First-principles data

Q: What does DFT (r2SCAN) give for Mn$_4$SnSb$_3$ [P$\bar{6}$m2] (spins parallel) (remark: doubtful)?
A: The atomic volume is 21.4 Å3/atom.

Q: What does DFT (r2SCAN) give for Sr$_3$AsClBr$_2$ [P4/mmm] (-1% biaxial strain in the (001) plane)?
A: The atomic volume is 33.5 Å3/atom.

Task: estimate the CHGNet 0.3.0 (machine-learned potential) result for CuAu-ordered InGaP$_2$ [P$\bar{4}$m2] (+1.2% biaxial strain in the (001) plane).
Answer: atomic volume 23.1 Å3/atom

Q: What does DFT (r2SCAN) give for CaAgSb [Pnma] (+1% biaxial strain in the (001) plane)?
A: The atomic volume is 25.3 Å3/atom.
Measurements on unstrained CaAgSb (Pnma) find a volume of 24.75 Å³/atom (diffraction).

Q: What does revTPSS give for ScGa2 [P6/mmm]?
A: The atomic volume is 17.0 Å3/atom.
Experiment gives ScGa2 (Imma) a volume of 18.06 Å³/atom (diffraction).

Q: What does PET-OMat-S (machine-learned potential) give for Cr3Pd [Pm-3n]?
A: The atomic volume is 13.3 Å3/atom.

Task: estimate the DFT (r2SCAN) result for Sr$_2$ZrBiO$_6$ [P2$_1$/c] (+0.75% uniaxial strain along [010]).
Answer: atomic volume 14.8 Å3/atom

Task: estimate the r2SCAN+D3(BJ) result for C$_{16}$H$_6$F$_4$N$_2$O$_2$ [P2$_1$/c] (at 2 GPa).
Answer: atomic volume 9.1 Å3/atom
Experiment gives C16H6F4N2O2 (P21/c) at ambient pressure a volume of 10.29 Å³/atom (100 K, diffraction).

Q: What does DFT (PBEsol) give for SrLa$_2$TaO$_6$ [R$\bar{3}$]?
A: The atomic volume is 15.1 Å3/atom.

Q: What does DFT (r2SCAN) give for RuPt2AgAl4 [Pmmm]?
A: The atomic volume is 14.4 Å3/atom.

Q: What does BEEF-vdW give for ZrNb2WSe8 [Pmm2]?
A: The atomic volume is 24.4 Å3/atom.

Task: estimate the DFT (PBEsol) result for Sr3Ga3Si2SbO14 [P321].
Answer: atomic volume 13.1 Å3/atom

Task: estimate the hybrid DFT (HSE06) result for La$_2$TiZnSb$_2$O$_2$ [P$\bar{4}$m2].
Answer: atomic volume 21.4 Å3/atom

Task: estimate the hybrid DFT (HSE06) result for PdIn5 [P4/mmm] (+0.75% uniaxial strain along [110]).
Answer: atomic volume 25.3 Å3/atom

Q: What does mBEEF give for Pb2ZrO2Se2 [I4/mmm]?
A: The atomic volume is 20.7 Å3/atom.

Task: estimate the PET-OMat-S (machine-learned potential) result for Co$_2$Ag$_2$Sn$_3$ [Amm2].
Answer: atomic volume 19.6 Å3/atom

Q: What does PET-OMat-S (machine-learned potential) give for CoPd$_2$RuGe$_8$ [C2]?
A: The atomic volume is 16.6 Å3/atom.

Task: estimate the mBEEF result for CaHgZnSi2 [I-4m2].
Answer: atomic volume 19.8 Å3/atom

Task: estimate the DFT (r2SCAN) result for Fe$_2$Ni$_5$Pd$_5$ [Pmmm] (Pmmm order with 33% unlike pairs).
Answer: atomic volume 12.7 Å3/atom

Task: estimate the DFT (r2SCAN) result for Ga$_4$AlBN$_6$ [R3].
Answer: atomic volume 10.2 Å3/atom

Q: What does r2SCAN+D3(BJ)-ATM give for C7H8O2Te [P-1] (at 4 GPa) (remark: doubtful: the cell isn't fully relaxed)?
A: The atomic volume is 8.8 Å3/atom.

Q: What does SCAN+rVV10 give for V$_2$IrNi$_2$Si$_4$ [P3m1]?
A: The atomic volume is 14.0 Å3/atom.

Task: estimate the MACE-MPA-0 (machine-learned potential) result for CsInZnSe2 [Cmme].
Answer: atomic volume 36.7 Å3/atom

Q: What does DFT (LDA) give for AuGaSeTe [P$\bar{6}$m2]?
A: The atomic volume is 26.8 Å3/atom.